Simulation summary

PBEsol predicts that Al$_4$P$_2$AsSb [#25] (remark: without LO-TO splitting) has a top zone-centre optical mode of 399 1/cm.
PBE predicts that Hf3Nb3C5 [Cm] (-3% biaxial strain in the (100) plane, other dimensions held) has a mean nearest-neighbour distance of 2.143 Å, a shortest Nb–neighbor distance in the first coordination shell of 2.098 Å and a longest Nb–neighbour distance in the first coordination sphere of 2.268 Å.
In experiments on ZrSSe (alloy, P-3m1), the band gap is 1.32 eV (optical absorption). rev-vdW-DF2 gives ZrSSe [#186] a calculated bandgap energy of 0.00 eV.
SevenNet-l3i5 (machine-learned potential) predicts that Ge$_5$Si [#10] has an elastic Debye temperature θ$_D$ of 304.0 K.
In the lab, MgGeN2 (Pna21) shows a band gap of 4.28 eV (film, optical transmittance). HSE03 predicts that MgGeN$_2$ (magnesium germanium nitride) [#156] (under biaxial strain of -1% in the (0001) plane) has a calculated direct band gap of 1.120 eV.
r²SCAN predicts that YIn$_2$Cu$_3$O$_6$ [#12] (remark: doubtful: it includes the strain energy of another functional's geometry) has an enthalpy of formation of -1.76 eV/atom.
PBEsol gives SiC$_3$ [#115] (under biaxial strain of +3% in the (001) plane) (remark: without LO-TO splitting) a top zone-centre optical mode of 1019 1/cm.
PBEsol gives a sheet of WSeTe (+1.2% biaxial strain in its plane) a ΔE vs. the undeformed cell of 3.653 meV atom⁻¹ and a mean normal membrane stress (tension positive) of 1.495 N/m.
r²SCAN gives cubic zirconium nitride (+4.5% (110) biaxial strain, out-of-plane dimension fixed) a density of states N(E) averaged over approximately E$_F$ ± 0.2 eV of 0.352 states/eV per atom, an average v$_F$ of 9.593 10⁵ m/s, a ΔE vs. the undeformed cell of 84.73 meV atom⁻¹ and an avg. in-plane stress (+ = tension) of 22.47 GPa.
PBE gives InAl3Sb4 [Pmm2] (-1.5% biaxial strain in the (100) plane) a V/N of 31.0 Å³/atom.
PBE predicts that CsPbFBr$_2$ [#123] (uniaxial strain ∥ [110]: -0.75%) has a V/N of 36.0 Å³/atom.
PBE+D3(BJ) predicts that hexagonal indium nitride (under biaxial strain of +1.5% in the (10$\bar{1}$0) plane) has a lowest Γ-point phonon frequency excluding acoustic modes (imaginary reported as negative) of 80.80 1/cm.